First-principles data

At the vdW-DF-cx level, PtVS2Se2 (P-3m1) ((0001)-plane biaxial strain: -1.6%) shows a density of states within about 0.4 eV of the Fermi level of 0.448 states/eV per atom, a spin polarisation near the Fermi level of 58.25 % and a largest spin moment on one atom of 1.200 μB.

At the GGA-PBE level, mercury(I) oxide (Pn-3m) shows a volume of 24.9 Å³ per atom.

At the PET-OMat-S (machine-learned potential) level, GaSc3N4 (P-43m) shows a volume of 13.9 Å³ per atom.

In the lab, Te (P3121) shows a volume of 34.00 Å³/atom (diffraction). According to GGA-PBEsol, trigonal Te (P3121) has a volume of 32.5 Å³ per atom.

At the GGA-PBEsol level, BaGeCO (P3m1) shows a formation energy of 0.20 eV per atom.

At the PBE+U level, HgNi3OF6 (Cmc21) shows a largest spin moment on one atom of 1.840 μB.

At the GGA-PBE level, Co2NiSiGe (P-6m2) ((0001)-plane biaxial strain: -1.5%) shows a lattice constant a of 3.733 Å, a lattice constant c of 5.032 Å, a density of 7.583 g/cm³, a mean distance to the nearest neighbour of 2.351 Å, a shortest distance from Ge to its first shell of neighbours of 2.486 Å and a longest distance from Ge to its first shell of neighbours of 2.516 Å.

At the r2SCAN+D3(BJ) level, ZrHf2WS5Se3 (Pm) shows a density of states within about 0.4 eV of the Fermi level of 0.294 states/eV per atom.

At the PET-OMat-S (machine-learned potential) level, CSi2 (P3m1) shows a volume of 12.9 Å³ per atom.

According to WC, CsGeBrI2 (Cm) (remark: doubtful: it includes the strain energy of another functional's geometry) has a formation energy of -1.09 eV per atom.

At the GGA-PBEsol level, AlInYN3 (P21) shows a formation energy of -1.04 eV per atom.

At the PBE+D3 level, Zn2SSe (P3m1) shows a volume of 21.0 Å³ per atom.

At the r2SCAN+D3(BJ)-ATM level, ZnCaCd2Mg2S6 (Cm) shows a volume of 24.0 Å³ per atom.

According to GGA-PBEsol, CrNb3Ti2N6 (P3m1) (ε = +2% along [11-20], all other strain components zero) has a mean distance to the nearest neighbour of 2.118 Å, a shortest distance from Cr to its first shell of neighbours of 2.057 Å and a longest distance from Cr to its first shell of neighbours of 2.092 Å.

According to rSCAN, WGe2SiO8 (Imm2) (at a pressure of 4 GPa) has a density of states within about 0.4 eV of the Fermi level of 0.168 states/eV per atom.

At the GGA-PBEsol level, NbTaLiAgO6 (R3) (-1% axial strain in the [0001] direction) (remark: doubtful: it includes the strain energy of another functional's geometry) shows an energy relative to the unstrained cell of -1.179 meV/atom.